Simulation summary

Crystal & Symmetry & Theory & Remark & Result & measured \\
\hline
VMn2NiAs2 & No. 26 & DFT (r2SCAN) & - & shear modulus of elasticity 57 GPa; E 145 GPa & - \\
Mn5FeCo6 & Cmmm & DFT (r2SCAN) & - & shear modulus of elasticity 115 GPa; E 291 GPa & - \\
BaPt2As2 & No. 129 & DFT (r2SCAN) & - & crystal density 10.68 g/cm^3; ΔE vs. competing phases 72 meV per atom; cohesive energy (E_coh) 4.67 eV per atom; electronic density of states at the Fermi level N(E_F) 0.61 per eV per atom & - \\
BaBe(PO4)F & No. 9 & DFT (r2SCAN) & - & mean atomic volume 12 A^3/atom & BaBe(PO4)F (P1): volume = 12.49 Å³/atom (diffraction) \\
Cd2PtO4 & No. 55 & DFT (r2SCAN) & - & formation enthalpy -1.1 eV per atom & - \\
HgSH & No. 14 & evGW0 & - & calculated E_g 3.1 eV & - \\
Co3TeO6 & No. 15 & r2SCAN+U & not an altermagnet & maximum spin polarization of the current over all directions 0.00 %; largest altermagnetic splitting between spin-up and spin-down bands 0.00 eV; avg. altermagnetic splitting ΔE_avg 0.000 eV & - \\
LiMgH3 & No. 161 & r2SCAN+rVV10 & - & crystal density 1.22 g/cm^3; ΔE vs. competing phases 10 meV per atom; cohesive energy (E_coh) 2.44 eV per atom & - \\